Simulation summary

Task: estimate the DFT (r2SCAN) result for Sc3Cu2AgSe6 [C2/m].
Answer: mean atomic volume 21.4 Å^3/atom

Q: What does DFT (r2SCAN) give for NaAuSn2Cl6 [Pa-3]?
A: The mean atomic volume is 29.9 Å^3/atom.

Q: What does r2SCANh give for orthorhombic W3Lu2O12?
A: The mean atomic volume is 20.2 Å^3/atom.

Q: What does rev-vdW-DF2 give for PbSe [Cmcm]?
A: The mean atomic volume is 28.8 Å^3/atom.
In the lab, PbSe (Fm-3m) shows a volume of 28.67 Å³/atom (298 K, diffraction).

Q: What does r2SCAN+rVV10 give for In2SeS2 [I41md]?
A: The mean atomic volume is 30.2 Å^3/atom.

Task: estimate the DFT (r2SCAN) result for Zr2CoNiGeSb [R3m].
Answer: mean atomic volume 17.8 Å^3/atom

Q: What does DFT (r2SCAN) give for GaScAs2 [Pmc2_1]?
A: The mean atomic volume is 25.4 Å^3/atom.

Task: estimate the DFT (r2SCAN) result for Ti4Ge2N7 [R3m].
Answer: mean atomic volume 11.3 Å^3/atom

Task: estimate the r2SCAN+U result for MgInMoF6 [Imma].
Answer: mean atomic volume 16.8 Å^3/atom

Q: What does hybrid DFT (HSE06) give for GaSe3 [P-1]?
A: The mean atomic volume is 32.9 Å^3/atom.

Task: estimate the DFT (r2SCAN) result for ReMnPbBaO6 [Imm2].
Answer: mean atomic volume 13.6 Å^3/atom

Q: What does r2SCAN+rVV10 give for AlGe2Si2As [Imm2]?
A: The mean atomic volume is 21.7 Å^3/atom.

Q: What does DFT (r2SCAN) give for Ta2SrSi4O14 [P2_1]?
A: The mean atomic volume is 14.2 Å^3/atom.

Task: estimate the r2SCAN+rVV10 result for KPo4Te3 [R-3m].
Answer: mean atomic volume 36.3 Å^3/atom

Task: estimate the DFT (r2SCAN) result for PdFe2 [Cmcm].
Answer: mean atomic volume 13.2 Å^3/atom

Q: What does DFT (r2SCAN) give for GaSiCN [Pmm2]?
A: The mean atomic volume is 10.7 Å^3/atom.